First-principles data

Nb2TiVO8 (Cm) (-0.8% biaxial strain in the (001) plane) was studied in GGA-PBE, where its DOS within ~0.4 eV of EF equals 0.372 states/eV per atom, its near-EF spin polarization equals 66.07 % and its maximum local spin moment equals 1.635 μB.
HfOS (P213) (+0.75% biaxial strain in the (001) plane) was studied in PET-MAD-S 1.6+D3(BJ) (machine-learned potential), where its atomic volume equals 15.2 Å^3/atom.
CuAuClI (Pmm2) was studied in PBE+D3(BJ), where its atomic volume equals 23.6 Å^3/atom.
fluorite-type CoSi2 (Fm-3m) (at 12 GPa) was studied in SCAN, where its lowest ω_opt(Γ) (< 0 if imaginary) equals 368.1 cm-1.
ordered W0.5Mo0.5O2 (P-6m2) was studied in r²SCAN+rVV10, where its effective mass of electrons equals 0.63 m_e.
Within GGA-PBE, Ga2Al3BAs6 (P3m1) (+1.5% shear strain between [11-20] and [1-100]) is found to have an E_strain of 0.472 meV per atom and a shear stress component of 0.518 GPa.
GaVGe2 (R3m) was studied in PBE+D3(BJ), where its DOS within ~0.2 eV of EF equals 0.693 states/eV per atom and its mean Fermi velocity ⟨vF⟩ equals 4.367 10⁵ m/s.
AlGa2P2As (Imm2) was studied in GFN1-xTB (tight binding), where its lowest ω_opt(Γ) (< 0 if imaginary) equals 78.95 cm-1.
Within GGA-PBEsol, ZrGe3Si2N8 (C2) (+1.5% biaxial strain in the (001) plane) is found to have an atomic volume of 11.4 Å^3/atom.
Within GGA-PBE, AuCu5I6 (P3m1) is found to have an effective mass of electrons of 0.18 m_e.
Within HSE06, Sr2Fe2O5 (P4/mmm) (spins ferromagnetic) is found to have a maximum local spin moment of 4.168 μB. When Sr2Fe2O5 (Pnma) is measured, the ordered moment is 4.5 μB (for Fe, 77 K).
HfWO5 (Pmn21) was studied in HSE06, where its theoretical lowest direct band-gap energy E_dir equals 2.208 eV.
cubic perovskite CaSnO3 (Pm-3m) was studied in GLLB-SC (remark: doubtful), where its directionally averaged hole effective mass (harmonic mean) equals 1.153 m_e.
ordered Sn0.5Si0.5O2 (Pmn21) was studied in HSE06@PBE, where its theoretical lowest direct band-gap energy E_dir equals 3.539 eV.
Within GGA-PBEsol, ordered Cd0.5Hg0.5S (P3m1) (+1.5% biaxial strain in the (0001) plane, other dimensions held) is found to have an average nearest-neighbour interatomic distance of 2.560 Å, a shortest Hg–X distance (X in the first shell) of 2.569 Å and a longest Hg–neighbour distance in the first coordination sphere of 2.578 Å.
Within LDA, ScGa2PO7 (Cm) (+1.5% uniaxial strain along [010]) is found to have a unit cell dimension a of 6.458 Å, a unit-cell parameter b of 7.759 Å, a c of 5.341 Å, a ρ of 4.300 g/cm^3, an average nearest-neighbour interatomic distance of 1.711 Å and a shortest P–X distance (X in the first shell) of 1.521 Å.
AlBNP (P-6m2) (+1.5% biaxial strain in the (0001) plane, other dimensions held) was studied in LDA, where its theoretical lowest direct band-gap energy E_dir equals 0.895 eV.
Ag2PbO2 (C2/c) (-3% biaxial strain in the (001) plane) was studied in r²SCAN, where its longest Ag–neighbour distance in the first coordination sphere equals 2.098 Å and its strain component in the direction normal to (001) equals 3.234 %.
CaTaO3 (Pm-3m) was studied in SevenNet-l3i5 (machine-learned potential) (remark: without LO-TO splitting), where its highest Γ-point phonon frequency equals 635 cm-1.
α-BeBr2 (-2.4% uniaxial strain along [001]) was studied in PBE+D3(BJ), where its E_strain equals 2.369 meV per atom and its σ_uniaxial (tensile > 0) equals -1.123 GPa.
Within revPBE, ZrMoN2 (P-6m2) is found to have a DOS within ~0.2 eV of EF of 0.426 states/eV per atom.
Within HSE06@PBE, LiCaGaP2 (I-4m2) is found to have a theoretical electronic band gap of 1.18 eV.
Ta3VS10 (P-4) was studied in PET-MAD-S 1.6 (machine-learned potential), where its bulk modulus B0 equals 31 GPa.
Within GGA-PBEsol, rhombohedral ScF3 (R-3c) is found to have a theoretical electronic band gap of 6.05 eV.
Within PBE+D3(BJ), AlBNSb (P-6m2) (remark: doubtful) is found to have a shear modulus (VRH average) of 42.91 GPa, an E_VRH of 108.1 GPa, an elastic constant C11 of 332.4 GPa, an elastic constant C12 of 151.1 GPa, an elastic constant C13 of 11.99 GPa and an elastic constant C33 of 35.13 GPa.
Within HSE06@PBE, CdZnSSe (P3m1) (+1% biaxial strain in the (0001) plane) is found to have a theoretical lowest direct band-gap energy E_dir of 1.987 eV. Experiment gives Cd0.5Zn0.5S0.5Se0.5 (wurtzite, P63mc) a band gap of 2.45 eV (film, 300 K, optical transmission).
Within PBE+D3(BJ), CdI2-type HfSe2 (+1.5% shear strain between [11-20] and [0001]) is found to have a theoretical lowest direct band-gap energy E_dir of 1.361 eV. When unstrained HfSe2 (1T, P-3m1) is measured, the smallest direct gap is 2.02 eV (reflectivity).
Pt3S4 (Fd-3m) (on the lattice of Ni3S4) was studied in LAK, where its theoretical lowest direct band-gap energy E_dir equals 1.346 eV.
Li3Ge2 (P4/mbm) was studied in r²SCAN (remark: doubtful), where its DOS within ~0.2 eV of EF equals 0.273 states/eV per atom.
W3ReS2Se6 (Pm) (+1.5% biaxial strain in the (001) plane, other dimensions held) was studied in GFN1-xTB (tight binding), where its DOS within ~0.4 eV of EF equals 0.231 states/eV per atom, its E_strain equals 4.853 meV per atom and its ⟨σ∥⟩ (tension positive) equals 2.498 GPa.
layered perovskite Sr2MoO4 (I4/mmm) was studied in GGA-PBE, where its DOS within ~0.2 eV of EF equals 0.351 states/eV per atom.
Within r²SCAN, CdHg5S6 (P1) is found to have a directionally averaged hole effective mass (harmonic mean) of 1.450 m_e.